Ag9Cu in P4/m | DFT (PBEsol) | volume per atom 16.1 A^3/atom
Pb2NiF6 in P-3m1 | PBEsol+U | volume per atom 12.8 A^3/atom
MoCo2 in I4_1/amd | PET-OMat-S (machine-learned potential) | volume per atom 12.0 A^3/atom
C3H7NO2Se in P2_12_12_1 | r2SCAN+D3(BJ) | volume per atom 9.6 A^3/atom
foordite SnNb2O6 | DFT (r2SCAN) | volume per atom 13.0 A^3/atom; vs experiment: volume = 12.87 Å³/atom (diffraction)
ZrHfSe2Te2 in P2/m | rVV10 | volume per atom 28.8 A^3/atom
CsNa2AsO4 in I-42m | DFT (PBEsol) | volume per atom 16.8 A^3/atom
WSi7C8 in P3m1 | DFT (r2SCAN) | volume per atom 10.7 A^3/atom
Ca2VRh3 in R-3m | DFT (PBEsol) | volume per atom 17.2 A^3/atom
HfPt2Se5Te in P3m1, +0.75% equibiaxial strain in (0001) | rVV10 | volume per atom 24.2 A^3/atom
Sr2MnZnO2SeS in P3m1 | MACE-MPA-0 (machine-learned potential) | volume per atom 21.0 A^3/atom
ZnCdMnNbO6 in P1, antiferromagnetic order between adjacent (100) planes | HISS | volume per atom 11.1 A^3/atom
CeZnPO in R-3m | DFT (PBEsol) | volume per atom 17.0 A^3/atom
GeTe2 in P2_1/c | r2SCAN+D3(BJ) | volume per atom 33.3 A^3/atom
Zr2TiS3Se3 in R3, +0.5% uniaxial strain along [11-20] | rev-vdW-DF2 | volume per atom 22.8 A^3/atom
NiHgC6N6 in Fm-3m | DFT (PBEsol) | volume per atom 22.2 A^3/atom